Calculated properties

compound & space group & system & theory & remark & result & experimental value \\
\hline
sulvanite-type Cu$_{3}$TaS$_{4}$ & - & Sb on the S site (Sb$_\text{S}$), sublattice concentration 1/16 & PBEsol & - & lattice constant a 5.443 Å; mean distance from the doped site to its 4 nearest neighbours 2.619 Å; change in volume per atom 1.497 % & - \\
beta-TaNO & - & - & PBE & - & lattice constant a 5.010 Å; lattice constant b 5.067 Å; lattice constant c 5.224 Å; density 10.72 g/cm³; mean distance to the nearest neighbour 2.039 Å; β of the conventional cell 99.78 ° & a = 4.968, b = 5.037, c = 5.185 Å (powder, on the paper's own axes) \\
trigonal ZrTe$_{2}$ & P$\bar{3}$m1, no. 164 & - & PBE+D3(BJ) & - & lattice constant a 3.875 Å; lattice constant c 6.541 Å; density 6.762 g/cm³; mean distance to the nearest neighbour 2.887 Å; mean spacing of the layers 6.541 Å & a = 3.95, c = 6.63 Å (octahedral, metal-rich sample), density = 6.38 g/cm³ \\
rhombohedral Sb$_{2}$Se$_{3}$ & R$\bar{3}$m, no. 166 & - & r²SCAN+D3(BJ) & - & lattice constant a 4.024 Å; lattice constant c 28.89 Å; density 5.909 g/cm³; mean distance to the nearest neighbour 2.829 Å; mean spacing of the layers 9.630 Å & Sb2Se3 (R-3m): a = 4.02 Å (film, 15 nm, RHEED); Sb2Se3 (orthorhombic, Pnma): density = 5.81 g/cm³ (298 K) \\
trigonal CoSe & P$\bar{3}$m1, no. 164 & Fe on the Co site (Fe$_\text{Co}$), sublattice concentration 1/18 & PBEsol & doubtful & lattice constant a 3.545 Å; lattice constant c 5.110 Å; mean distance from the doped site to its 8 nearest neighbours 2.444 Å; change in volume per atom -0.101 % & - \\
trigonal In$_{3}$AsSb$_{2}$ & P$\bar{3}$m1, no. 164 & - & PBEsol & - & lattice constant a 4.102 Å; lattice constant c 10.63 Å & - \\
Ge9Si26P & R3m & - & r2SCAN & - & lattice constant a 11.62 Å; lattice constant c 19.04 Å & - \\
CsCl-type AuMg & - & - & PBEsol & - & lattice constant a 3.256 Å; density 10.64 g/cm³; mean distance to the nearest neighbour 2.820 Å; shortest distance between two atoms 2.820 Å & a = 3.259 Å (CsCl type) \\
hexagonal AuAg$_{3}$ & P6$_{3}$/mmc, no. 194 & - & PBEsol & - & lattice constant a 5.728 Å; lattice constant c 4.706 Å & - \\
hexagonal Ni$_{3}$InBi & P$\bar{6}$m2, no. 187 & - & PBE & - & lattice constant a 4.325 Å; lattice constant c 5.200 Å & - \\
orthorhombic Al$_{2}$O$_{3}$ & Pnnm, no. 58 & P on the O site (P$_\text{O}$) (2-fold site), 8.33% P doping & PBE & - & lattice constant a 4.704 Å; lattice constant b 9.975 Å; lattice constant c 3.023 Å; mean distance from the doped site to its 2 nearest neighbours 2.269 Å; change in volume per atom 2.622 % & - \\
orthorhombic HfZr$_{3}$O$_{8}$ & Pmm2, no. 25 & Ti on the Zr site (Ti$_\text{Zr}$) (site 2 of 2), sublattice concentration 1/6 & r2SCAN & - & lattice constant a 3.519 Å; lattice constant b 7.274 Å; lattice constant c 5.220 Å; mean distance from the doped site to its 4 nearest neighbours 1.885 Å; change in volume per atom -0.696 % & - \\
rhombohedral InGaSe$_{2}$ & R3m, no. 160 & Co on the Ga site (Co$_\text{Ga}$), sublattice concentration 1/7 & PBE+D3(BJ) & - & lattice constant a 3.903 Å; lattice constant c 24.00 Å; mean distance from the doped site to its 4 nearest neighbours 2.409 Å; change in volume per atom -1.190 % & - \\
tetragonal BaZnPF & P4/nmm, no. 129 & - & PBE & - & lattice constant a 4.171 Å; lattice constant c 9.519 Å & a = 4.156, c = 9.457 Å (293 K, diffraction) \\
tetragonal YSc$_{2}$InN$_{4}$ & I$\bar{4}$m2, no. 119 & Pb on the Sc site (Pb$_\text{Sc}$) (site 2 of 2), sublattice concentration 1/8 & PBE & - & lattice constant a 4.715 Å; lattice constant c 9.345 Å; change in volume per atom 2.350 % & - \\
3R-MoSe$_{2}$ & - & - & PBE+D3(BJ) & - & lattice constant a 3.281 Å; lattice constant c 18.95 Å; density 7.159 g/cm³; mean distance to the nearest neighbour 2.526 Å; mean spacing of the layers 6.317 Å & a = 3.292, c = 19.392 Å (3-layer polytype, powder); MoSe2 (2H, P63/mmc): density = 6.9 g/cm³ \\
trigonal HfVS$_{4}$ & P$\bar{3}$m1, no. 164 & - & rev-vdW-DF2 & - & lattice constant a 3.452 Å; lattice constant c 11.37 Å & - \\
rhombohedral NaCrSe$_{2}$ & R$\bar{3}$m, no. 166 & Sb on the Se site (Sb$_\text{Se}$), sublattice concentration 1/14 & r2SCAN & - & lattice constant a 3.763 Å; lattice constant c 20.64 Å; mean distance from the doped site to its 3 nearest neighbours 2.709 Å; change in volume per atom 1.857 % & - \\
monoclinic AgHgAsS$_{3}$ & Cc, no. 9 & - & PBEsol & - & lattice constant a 6.661 Å; lattice constant b 11.20 Å; lattice constant c 7.620 Å; β of the conventional cell 115.2 ° & a = 6.643, c = 7.732 Å (X-ray diffraction, on the paper's own axes) \\
Hf2SnGeO8 & I-4m2 & - & PBEsol & - & lattice constant a 6.703 Å; lattice constant c 6.513 Å; density 7.675 g/cm³; mean distance to the nearest neighbour 1.888 Å; mean distance from Ge to its 4 nearest neighbours 1.764 Å & - \\
trigonal Ga$_{6}$Al$_{12}$P$_{3}$SiAs$_{14}$ & P31m, no. 157 & - & LDA & - & lattice constant a 6.827 Å; lattice constant c 19.57 Å & - \\
monoclinic Mg$_{2}$C$_{2}$O$_{3}$S$_{3}$ & C2, no. 5 & N on the O site (N$_\text{O}$) (3-fold site), sublattice concentration 1/9 & PBE & - & lattice constant a 8.176 Å; lattice constant b 7.793 Å; lattice constant c 5.922 Å; mean distance from the doped site to its nearest neighbour 1.282 Å; change in volume per atom 1.135 % & - \\
trigonal GaAl$_{2}$N$_{3}$ & P3m1, no. 156 & C on the N site (C$_\text{N}$) (site 2 of 6), 16.7% C doping & PBEsol & - & lattice constant a 3.137 Å; lattice constant c 15.60 Å; mean distance from the doped site to its 4 nearest neighbours 2.007 Å; change in volume per atom 2.840 % & - \\
HfTi3N4 & C2/m & O substituting for N (next to 2 Hf and 4 Ti), 6.25% O & PBEsol & - & lattice constant a 10.03 Å; lattice constant b 3.035 Å; lattice constant c 5.279 Å; mean distance from the doped site to its 6 nearest neighbours 2.237 Å; change in volume per atom 0.220 % & - \\
rhombohedral GaAl$_{3}$PAs$_{3}$ & R3m, no. 160 & - & PBE & - & lattice constant a 4.016 Å; lattice constant c 39.34 Å & - \\
TaMoS4 & P-6m2 & As substituting for S (next to 3 Ta), under -1.2% of biaxial strain in the (0001) plane, 25% As & PBE+D3(BJ) & - & lattice constant a 3.188 Å; lattice constant c 12.62 Å; mean distance from the doped site to its 3 nearest neighbours 2.787 Å; change in volume per atom 4.893 % & - \\
tetragonal Sr$_{2}$MgWO$_{6}$ & I4/m, no. 87 & - & r2SCAN & - & lattice constant a 5.570 Å; lattice constant c 7.970 Å & a = 5.588, c = 7.945 Å (295 K, powder diffraction) \\
YScGaN3 & Imm2 & - & PBEsol & - & lattice constant a 3.196 Å; lattice constant b 4.662 Å; lattice constant c 9.494 Å; density 5.765 g/cm³; mean distance to the nearest neighbour 2.193 Å; mean distance from Ga to its 6 nearest neighbours 2.242 Å & - \\
InSbNi2O6 & R3 & - & PBEsol & - & lattice constant a 5.204 Å; lattice constant c 13.98 Å & a = 5.216, c = 14.014 Å (ordered corundum derivative (Ni3TeO6 type), powder, hexagonal setting, quoted from earlier experiment) \\
chalcopyrite AgGaSe$_{2}$ & I$\bar{4}$2d, no. 122 & Mn on the Ag site (Mn$_\text{Ag}$), sublattice concentration 1/8 & PBE & - & lattice constant a 6.016 Å; lattice constant c 11.41 Å; mean distance from the doped site to its 4 nearest neighbours 2.564 Å; change in volume per atom 0.359 % & - \\
orthorhombic PtNiSi$_{2}$ & Pmc2$_{1}$, no. 26 & Cu on the Ni site (Cu$_\text{Ni}$) (next to 2 Ni, 2 Pt and 6 Si), 12.5% Cu doping & PBE & - & lattice constant a 3.509 Å; lattice constant b 11.70 Å; lattice constant c 5.429 Å; mean distance from the doped site to its 10 nearest neighbours 2.591 Å; change in volume per atom 0.649 % & - \\
tetragonal TlS & I4/mcm, no. 140 & Sn on the Tl site (Sn$_\text{Tl}$) (10-fold site), sublattice concentration 1/16 & r2SCAN & - & lattice constant a 7.755 Å; lattice constant c 6.930 Å; mean distance from the doped site to its 10 nearest neighbours 3.267 Å; change in volume per atom -2.642 % & - \\